monoclinic Cr1 K1 O8 Ti3 (No. 8) by r²SCAN => energy of formation -3.04 eV per atom
GaRuO4 (P2/c) by r²SCAN => energy of formation -1.45 eV per atom
spinel LiTi2O4 (Fd-3m) by r²SCAN => calculated band gap 0.00 eV
tetragonal Li11 Os2 Sm3 (No. 123) by r²SCAN (remark: 4f moments left out) => net moment 0.00 μB per atom
monoclinic Co1 F6 Mn2 (No. 12) by PBE+U => density 3.69 g/cm³
orthorhombic Cs1 F4 Tl3 (No. 26) by r²SCAN => volume 23.8 Å³ per atom
LaOsIrSi2 (I-4m2) by PBE => energy of formation -0.88 eV per atom
hexagonal Au2 Y1 (No. 191) by r²SCAN => shear modulus 14 GPa, Young's modulus 41 GPa
hexagonal C2 Mo1 Ti1 (No. 194) by r²SCAN => net moment 0.00 μB per atom
hexagonal sodium nitrate (No. 194) by r²SCAN => density 1.91 g/cm³, cohesive energy 3.81 eV/atom [measured: NaNO3 (R-3c): cohesive energy = 1795.4 kJ/mol (enthalpy of atomisation at 298.15 K); NaNO3 (soda-niter, R-3c): density = 2.25 g/cm³]
orthorhombic Fe1 O4 Rb5 (No. 31) by r²SCAN => calculated band gap 1.42 eV
double perovskite Cs2BiCuBr6 by HSE06 => calculated band gap 1.65 eV
orthorhombic As1 Cu1 Rb2 Se4 (No. 70) by r2SCAN+rVV10 => density 4.42 g/cm³, cohesive energy 3.14 eV/atom
cubic Ce1 Li1 Mg4 (No. 216) by PBE => calculated band gap 0.00 eV
ScAuGe (P-6m2) by r²SCAN => density 9.36 g/cm³, cohesive energy 4.55 eV/atom, states at Fermi level 0.13 per eV per atom
monoclinic Cs3 S3 Tb1 (No. 12) by r²SCAN (remark: 4f moments left out) => net moment 0.00 μB per atom
hexagonal Au1 Na9 (No. 176), no spin by r²SCAN => energy of formation -0.01 eV per atom
CsOsO3 (P63/mmc) by r²SCAN => net moment 0.00 μB per atom
monoclinic iron vanadate (No. 5) by r2SCAN+U => largest atomic moment 3.99 μB, magnetisation 0.00 T, lead of parallel spins over the best other order -9 meV per magnetic atom [measured: FeVO4 (P-1): ordered moment = 4.51 μB (for Fe, the largest of three sites, along the ellipse's major axis, at 2 K, by neutron diffraction)]
orthorhombic Cr1 N5 Ti1 V3 (No. 44) by PBE => bulk modulus 322 GPa
monoclinic La2 Si4 Zr3 (No. 14) by r²SCAN => shear modulus 63 GPa, Young's modulus 157 GPa
cubic Au1 F6 Na1 Rb2 (No. 225) by r²SCAN => energy of formation -2.30 eV per atom
orthorhombic Ca2 O4 Th1 (No. 63) by r2SCAN+rVV10 => energy of formation -3.53 eV per atom
monoclinic lithium periodate (No. 14) by r²SCAN => density 4.93 g/cm³, energy above competing phases 121 meV/atom, cohesive energy 3.08 eV/atom
tetragonal Mn1 O6 Sr2 Ti1 (No. 123) by r2SCAN+U => calculated least direct gap 1.25 eV
orthorhombic titanium(III) oxyfluoride (No. 31) by r²SCAN => energy of formation -3.35 eV per atom
tetragonal O4 V1 W1 (No. 109) by r²SCAN => energy of formation -2.42 eV per atom
rhombohedral Au1 La2 O4 Rb3 (No. 166) by r²SCAN => density 5.95 g/cm³, energy above competing phases 58 meV/atom, cohesive energy 4.75 eV/atom
monoclinic Cu4 Pd4 Pt3 (No. 12) by r²SCAN => density 13.71 g/cm³, energy above competing phases 15 meV/atom, cohesive energy 4.56 eV/atom, states at Fermi level 0.68 per eV per atom
rhombohedral Ag1 I3 Tl2 (No. 148) by HSEsol => energy of formation -0.57 eV per atom
triclinic Lu4 O11 P2 (No. 1) by PBE => energy of formation -2.97 eV per atom
trigonal Fe1 I6 Li1 Ru1 (No. 149) by r2SCAN+U+rVV10 => calculated band gap 0.51 eV